Computed values

* ZrO2 (space group Pca21), +3% biaxial strain in the (010) plane: DFT-HSE06 lattice parameter along the a axis 5.427 Å, b lattice parameter 4.974 Å, unit-cell parameter c 5.239 Å, volumetric mass density 5.787 g/cm3, mean nearest-neighbour distance 2.056 Å, shortest O–neighbor distance in the first coordination shell 2.028 Å [experiment: ZrO2 (Pca21): a = 5.26, b = 5.068, c = 5.077 Å (diffraction, on the paper's own axes); unstrained ZrO2 (α, P21/c): density 5.68 g/cm³]
* RuN4 (ruthenium nitride) (space group P-1, triclinic): LDA+SOC DOS near E_F (about ±0.2 eV) 0.343 states/eV per atom
* Li2Al2SiS6 (space group Cc, monoclinic): r2SCAN+SOC (remark: doubtful) reciprocal of the direction-averaged inverse hole effective mass 0.979 m_0
* In2Ga2SeTe3 (space group Fmm2, orthorhombic): PET-MAD-S 1.6 (machine-learned potential) ΔE_f -0.42 eV atom⁻¹
* CdI2-type ZrSe2: rev-vdW-DF2 C33 40.80 GPa, C44 12.78 GPa, Hill-averaged Poisson ratio 0.209
* CaCrF6 (calcium chromium fluoride) (space group R-3, rhombohedral): DFT-HSE06 (remark: doubtful: it relaxed to a cell whose proportions differ from the given one's by over 8%) largest single-site spin moment (m_max) 1.730 μB
* Pt3PdNi4 (space group Pmm2): EAM (force field) lowest Γ-point phonon frequency excluding acoustic modes (imaginary reported as negative) 41.15 1/cm
* Ag2CuSn (space group P3m1): LDA+SOC (remark: doubtful) average v_F 9.196 10⁵ m/s
* C6H8Cl2N2Pd (space group P2/c, monoclinic), +2% isotropic strain within the (010) plane: r2SCAN+rVV10 (remark: doubtful) reciprocal of the direction-averaged inverse hole effective mass 1.207 m_0
* MnFe8Ni3 (space group Pmmm): DFT-r2SCAN lattice parameter along the a axis 4.020 Å, b lattice parameter 4.051 Å, unit-cell parameter c 8.631 Å, volumetric mass density 8.008 g/cm3, mean nearest-neighbour distance 2.462 Å, shortest Ni–neighbor distance in the first coordination shell 2.462 Å
* Na2LiFeH6 (sodium lithium iron hydride) (space group P-3m1, trigonal): MACE-MPA-0 (machine-learned potential) (remark: without LO-TO splitting) highest phonon wavenumber at q = 0 (without LO–TO splitting) 1853 1/cm
* Y2Co4Si3P (space group P4mm), +2% uniaxial strain along [110], other dimensions held: DFT-PBEsol calculated energy gap 0.00 eV
* ZrS3 (space group Cmcm), at 1.5 GPa: rev-vdW-DF2 calculated lowest direct bandgap 0.833 eV [experiment: ZrS3 (ZrSe3 type, P21/m) at ambient pressure: smallest direct gap 2.57 eV (single crystal, E perpendicular to b, optical absorption)]
* In4Sn4SbAs3 (space group P-43m): AM05 atomic volume 28.8 Å³/atom
* Ru6Al5Si (space group Cmmm): PET-MAD-S 1.6 (machine-learned potential) Voigt–Reuss–Hill shear modulus 114.0 GPa, VRH Young's modulus 289.2 GPa, Hill-averaged Poisson ratio 0.268, polycrystalline longitudinal sound velocity 6.642 km s⁻¹, speed of sound (shear waves, polycrystal) 3.739 km s⁻¹, elastic-constant Debye temperature T_D 526.0 K
* intermetallic ScNb3Co8 (space group R3m, rhombohedral): DFT-r2SCAN (remark: doubtful: a missing or small moment may come from starting with too little spin, or none) ΔE_f -0.03 eV atom⁻¹
* In6NP4As (space group P3m1, trigonal): DFT-r2SCAN Voigt–Reuss–Hill shear modulus 31.85 GPa, VRH Young's modulus 83.08 GPa, C11 116.2 GPa, C12 49.93 GPa, C13 41.10 GPa, C33 140.4 GPa
* K4AuI2Cl (space group Imma, orthorhombic): DFT-PBEsol reciprocal of the direction-averaged inverse hole effective mass 1.881 m_0, energy relative to the ordered P-1 structure -6.674 meV/atom
* Hf3PdCoNiAl3 (space group P-6, hexagonal): DFT-r2SCAN atomic volume 15.9 Å³/atom
* GdAuOSe (space group P4/nmm, tetragonal): DFT-PBEsol electron effective mass m* 0.12 m_0
* CrGaB2O6 (space group R-3, rhombohedral), +1.5% [0001] uniaxial strain: AK13 calculated energy gap 2.86 eV
* Sn3S4Te2 (space group P3m1, trigonal), +2% isotropic strain within the (0001) plane: r2SCAN+D3(BJ) atomic volume 26.4 Å³/atom
* CsRbLa2O4 (cesium rubidium lanthanum oxide) (space group P-6m2, hexagonal), uniaxial ε_[1-100] = -3%, ε_⊥ = 0: DFT-r2SCAN absorption edge at α = 10 μm⁻¹ 4.726 eV, 589 nm reflectivity 11.26 %, n(589 nm) 2.010, Im(ñ) at 589 nm 0.000, n(193 nm) 2.315, Im(ñ) at 193 nm 0.835
* ScSbTe (space group P4/nmm): DFT-r2SCAN Voigt–Reuss–Hill shear modulus 31.86 GPa, VRH Young's modulus 82.75 GPa, C11 120.2 GPa, C12 68.09 GPa, C13 30.51 GPa, C33 121.9 GPa